Computed values

## Th3Ge2 in P4/mbm
GGA-PBE results
formation energy: -0.69 eV/atom

## CsMgSb in P4/nmm
r²SCAN results
formation energy: -0.75 eV/atom

## Zr4NiIr in I422
r²SCAN results
formation energy: -0.52 eV/atom

## strontium iodide in Pbcn
vdW-DF3-opt2 results
formation energy: -1.70 eV/atom
lab value: SrI2 (Pbca): formation enthalpy -135.5 kcal/mol (298 K)

## manganese(II) fluoride in I4/mcm
GGA-PBE results
formation energy: -2.26 eV/atom
lab value: MnF2 (P42/mnm): formation enthalpy -189 kcal/mol (single crystal, 298 K)

## Ba2Sr5V2O11 in I4/mmm
r2SCAN+U results
formation energy: -2.96 eV/atom

## LuSI in P42/mmc
GGA-PBE results
formation energy: -1.72 eV/atom

## Co(NH3)(NH2)Cl in P1
r2SCAN+rVV10 results
formation energy: -0.48 eV/atom

## MnFeAl4 in F222
r²SCAN results
formation energy: -0.19 eV/atom

## GePN3 in C2/c
r2SCAN+rVV10 results
formation energy: -0.29 eV/atom

## zirconium dichloride in C2/m
r2SCAN+D4 results
formation energy: -1.84 eV/atom
lab value: ZrCl2 (phase not stated): formation enthalpy -120 kcal/mol (single crystal, 298.15 K)

## Pd2CuSn in Pmmn
r²SCAN results
formation energy: -0.39 eV/atom

## NaNbSe2 in P63/mmc
GGA-PBE results
formation energy: -1.02 eV/atom

## Li4CaEuPb2 in P4/mmm
r2SCAN+rVV10 results
formation energy: -0.51 eV/atom

## HgAlCrF5 in Imma
r2SCAN+U results
formation energy: -2.91 eV/atom

## CaO·H2O in Pnma
GGA-PBE results
formation energy: -1.75 eV/atom
lab value: Ca(OH)2 (P-3m1): formation enthalpy -986.1 kJ/mol (298.15 K, assessed experimental reference value)

## W2OsB in Pnma
r²SCAN results
formation energy: -0.11 eV/atom

## Sr3ZnSb2O9 in P-3m1
r2SCANh results
formation energy: -2.33 eV/atom

## NiAlGe in F-43m
r²SCAN results
formation energy: -0.42 eV/atom

## ordered Sc3Cd0.5Zn0.5N in Fm-3m
r²SCAN results
formation energy: -1.10 eV/atom

## lithium peroxide in Pnnm
r²SCAN results
formation energy: -1.49 eV/atom
lab value: Li2O2 (P63/mmc): formation enthalpy -1.64 eV/atom (298 K)

## K2AgAs in Cmcm
GGA-PBE results
formation energy: -0.41 eV/atom

## TiMnIr2 in Fm-3m
GGA-PBE results
formation energy: -0.55 eV/atom

## MnAlCrO4 in Imma
r2SCAN+U results
formation energy: -2.69 eV/atom

## Li3Ni4FeO8 in P-1
r2SCAN+U results
formation energy: -1.54 eV/atom

## MnNi8Sb in I41/a
GGA-PBE results
formation energy: -0.06 eV/atom

## triiron tetraselenide in P-42m
r²SCAN results
formation energy: -0.40 eV/atom
lab value: Fe3Se4 (C2/m): formation enthalpy -212.2 kJ/mol

## Hg6O3Br in P-1
r2SCAN+D4 results
formation energy: -0.32 eV/atom

## Li2VO3Cl in P21/m
r2SCAN+rVV10 results
formation energy: -2.40 eV/atom

## dolerophanite (copper oxysulfate)
r2SCAN+D4 results
formation energy: -1.11 eV/atom
lab value: formation enthalpy -223.8 kcal/mol (single crystal, 298 K)

## Sc(CN2)F in Pmmm
r²SCAN results
formation energy: -1.75 eV/atom

## iron(II) oxide in Fm-3m, without spin polarization
r2SCAN+U results
formation energy: -0.61 eV/atom
lab value: FeO (Fm-3m): formation enthalpy -272 kJ/mol